| crystal | space group | theory | result | experiment |
|---|---|---|---|---|
| ZnNi2SbO6 | R3 | r²SCAN+U | ħω_p 0.29 eV; r.m.s. Fermi speed 1.15 ×10⁵ m/s; bulk resistivity × electron mean free path 741 ×10⁻¹⁶ Ω m²; spin polarization of the current 100 % | - |
| monoclinic K3Ho(PO4)2 | P2_1/m | DFT (r2SCAN) | hole eff. mass (4° from a) 7.5 mₑ; m*_h,b 9.9 mₑ; hole mass 4° off the ab-plane normal 15 mₑ | - |
| monoclinic LiSr2TcO6 | P2_1/c | DFT (r2SCAN) | electron effective mass m_e* along the b direction 1.0 mₑ; effective mass of electrons at an angle of 8° to the crystallographic a axis 1.1 mₑ; m_e* at 8° from the ab-plane normal 1.2 mₑ | - |
| triclinic C4H5ON2I | P-1 | r²SCAN+rVV10 | volume 12 A^3/atom | volume = 12.42 Å³/atom (296 K, diffraction) |